DFT results

compound  space group  functional  volume [Å³ per atom]  lab value
orthorhombic Cs4 Cu1 O3  Cmcm  DFT-r2SCAN  32.5  -
tetragonal Br3 Cs1 Pb1  P4/mbm  HSEsol  39.2  Br3 Cs1 Pb1 (Pnma): volume = 39.83 Å³/atom (diffraction)
layered LiCoO2  R-3m  r²SCAN+U+rVV10  7.9  volume = 8.06 Å³/atom (diffraction)
tetragonal Li1 O4 Sc1 Zr1  P4322  DFT-r2SCAN  12.6  -
monoclinic B2 Ni1 O4  C2/c  DFT-PBE  7.9  -
monoclinic Co1 Fe1 H2 O4  Pm  r²SCAN+rVV10  7.6  -
cubic Cu1 Mg1 Ru1 Sc1  F-43m  DFT-r2SCAN  15.7  -
trigonal As2 Na1 O6 Rb2 Sc1  P-3m1  DFT-r2SCAN  15.9  -